First-principles data

## ordered Sc₀.₅In₀.₅N in P-4m2, No. 115, +0.75% strain applied along the [001] axis
rSCAN results
volume: 15 Å³/atom

## wurtzite OZn in P6₃mc, No. 186, sheared by +5.4% between the [1-100] and [11-20] axes
r2SCANh results
calculated smallest direct gap: 2.049 eV
measured: unstrained OZn (wurtzite, P63mc): band gap = 3.4 eV (300 K)

## Sc3In3GaN7 in R3m
hybrid DFT (HSE06) results
electron effective mass: 0.45 m_e

## H₂HfSe in R3m, No. 160, -0.75% biaxial strain parallel to (0001)
DFT (PBEsol) results
remark: without LO-TO splitting
highest zone-center phonon: 1429 cm-1

## CuGa₂Pd₄Sc in P4/mmm, No. 123
r2SCAN+D3(BJ)-ATM results
volume: 15 Å³/atom

## InMg₉Si₂ in P4/mmm, No. 123
SevenNet-0 (machine-learned potential) results
volume: 21 Å³/atom

## Cu₂S₃Sn in Imm2, No. 44
hybrid DFT (HSE06) results
volume: 20 Å³/atom
measured: Cu2S3Sn (Cc): volume = 20.11 Å³/atom (diffraction)

## Ge₂SbScSe₅ in P3m1, No. 156
TASK results
density of states within about 0.2 eV of the Fermi level: 0.126 states/eV per atom

## AsF₅ORb₂ in I4mm, No. 107, -1% biaxial strain parallel to (110)
DFT (r2SCAN) results
lattice constant a: 5.905 Å
lattice constant c: 8.902 Å
density: 3.819 g/cm³
mean distance to the nearest neighbour: 2.036 Å
shortest distance from Rb to its first shell of neighbours: 2.987 Å
longest distance from Rb to its first shell of neighbours: 3.146 Å

## CsRbS in P6₃/mmc, No. 194
DFT (PBEsol) results
elastic constant C33: 19.10 GPa
elastic constant C44: 13.66 GPa
Poisson's ratio (Hill average): 0.261
longitudinal speed of sound in a polycrystal: 2.821 km/s
transverse speed of sound in a polycrystal: 1.604 km/s
elastic Debye temperature: 164.0 K

## Ca6Al2C in C2/m, on the lattice of Ca6Al2O
DFT (PBEsol) results
density of states within about 0.2 eV of the Fermi level: 1.103 states/eV per atom

## KLa₂NbO₆ in C2/m, No. 12
r2SCAN+rVV10+SOC results
volume: 16 Å³/atom

## Mg3N2 in P63/mmc, +3% biaxial strain in the (0001) plane, other dimensions held
revPBE0 results
calculated smallest direct gap: 2.936 eV
measured: unstrained Mg3N2 (anti-bixbyite, Ia-3): band gap = 2.8 eV

## AgGa₂LiTe₄ in I-4, No. 82, +2.4% strain applied along the [110] axis
hybrid DFT (HSE06) results
lowest optical phonon at the zone centre (negative if imaginary): 39.89 cm⁻¹

## AuCu in Pm-3m
DFT (LDA) results
remark: without LO-TO splitting
highest zone-center phonon: 194 cm-1

## reidite (O₄SiZr) in I4₁/a, No. 88
DFT (PBEsol) results
formation energy: -3.2 eV/atom
measured: O4SiZr (phase not stated): formation enthalpy = -2024 kJ/mol (single crystal, 298.15 K, derived from oxide decomposition equilibrium)